{"formula": "Li₂SO₄·H₂O", "sg": "P2₁", "xc": "DFT-HSE06", "calculated min. direct gap [eV]": 7.58}
{"formula": "L12 Pt₃Sc", "sg": "Pm3̄m", "xc": "DFT-PBEsol", "atomic volume [Å³/atom]": 15.4, "experiment": "volume 15.50 Å³/atom (diffraction)"}
{"formula": "FeBaF₄", "sg": "Cmc2₁", "xc": "revPBE", "remark": "in its own antiferromagnetic order", "net magnetization [μ_B/atom]": 0.00}
{"formula": "PtSe₂", "sg": "P3̄m1", "xc": "BLYP", "remark": "it relaxed far from the starting structure; the highest polar mode's", "TO(Γ) frequency [cm-1]": 210}
{"formula": "cubic GeTe", "sg": "Fm-3m", "xc": "PBE0", "atomic volume [Å³/atom]": 26.4, "experiment": "volume 26.81 Å³/atom (diffraction)"}
{"formula": "Ta3N5", "sg": "Cmcm", "xc": "RPBE", "highest Γ-point phonon frequency including LO-TO splitting [cm-1]": 903}
{"formula": "perovskite ScTbO₃", "xc": "optB86b-vdW", "atomic volume [Å³/atom]": 12.3, "experiment": "volume 12.39 Å³/atom (diffraction)"}
{"formula": "Rh2O3", "sg": "R-3c", "xc": "DFT (LDA)", "formation energy [eV atom⁻¹]": -0.99, "experiment": "Rh2O3 (phase not stated): formation enthalpy -383 kJ/mol (298 K)"}
{"formula": "AuSrSi₃", "sg": "I4mm", "xc": "HSE06+D3", "lattice parameter a [Å]": 4.330, "c [Å]": 9.827, "experiment": "a = 4.409, c = 9.947 Å"}
{"formula": "UB₄", "sg": "P4/mbm", "xc": "DFT-PBE", "atomic volume [Å³/atom]": 9.7, "experiment": "volume 9.97 Å³/atom (diffraction)"}
{"formula": "MgZn2-type Ru₂Gd", "xc": "PET-OMat (a learned potential that was trained on PBE), at its own relaxed structure and not DFT's", "atomic volume [Å³/atom]": 18.1}
{"formula": "ZrCl₃", "sg": "P6₃/mcm", "xc": "B3LYP", "remark": "it relaxed far from the starting structure", "atomic volume [Å³/atom]": 72.8, "experiment": "ZrCl3 (C2/m): volume 40.84 Å³/atom (diffraction)"}
{"formula": "FeTi", "sg": "Pm3̄m", "xc": "r²SCAN-L", "net magnetization [μ_B/atom]": 0.00}
{"formula": "HoVO4", "sg": "I41/amd", "xc": "vdW-DF2", "remark": "4f levels left out", "calculated min. direct gap [eV]": 2.72, "experiment": "band gap 3.79 eV (optical absorption)"}
{"formula": "AuCu3-type In₃Tm", "xc": "BEEF-vdW", "formation energy [eV atom⁻¹]": -0.33}
{"formula": "CrLiGe₂O₆", "sg": "P2₁/c", "xc": "optB88-vdW", "elastic modulus C33 [GPa]": 165, "elastic modulus C44 [GPa]": 56.6, "elastic modulus C66 [GPa]": 64.4}
{"formula": "B2 RhY", "sg": "Pm3̄m", "xc": "DFT-PBEsol", "spin moment per Rh atom [μ_B]": 0.00}
{"formula": "phenacite-type WLi₂O₄", "xc": "DFT-HSE06", "atomic volume [Å³/atom]": 13.7, "experiment": "volume 13.61 Å³/atom (diffraction)"}
{"formula": "monoclinic WMgO₄", "xc": "LAK", "lattice parameter a [Å]": 4.685, "cell length b [Å]": 5.712, "c [Å]": 4.939, "β angle [deg]": 90.44, "experiment": "a = 4.686, b = 5.674, c = 4.927 Å (powder XRD, on the paper's own axes)"}
{"formula": "rock-salt AgCl", "sg": "Fm3̄m", "xc": "vdW-DF2", "atomic volume [Å³/atom]": 24.2, "experiment": "volume 21.33 Å³/atom (diffraction)"}
{"formula": "scheelite-type WBaO₄", "sg": "I4₁/a", "xc": "r²SCAN+rVV10, under hydrostatic pressure", "bulk modulus B_0 [GPa]": 67, "experiment": "bulk modulus 52 GPa (scheelite, 300 K, powder x-ray diffraction under pressure)"}
{"formula": "CsGeB₃O₇", "sg": "Pna2₁", "xc": "AM05", "atomic volume [Å³/atom]": 14.3, "experiment": "volume 13.69 Å³/atom (293 K, diffraction)"}
{"formula": "pyrite CoS₂", "xc": "PBE0", "bulk modulus B_0 [GPa]": 85, "experiment": "bulk modulus 94 GPa (X-ray diffraction in a diamond anvil cell)"}
{"formula": "defect chalcopyrite Ga₂HgS₄", "sg": "I4̄", "xc": "r²SCAN+D4", "atomic volume [Å³/atom]": 22.5, "experiment": "volume 22.21 Å³/atom (diffraction)"}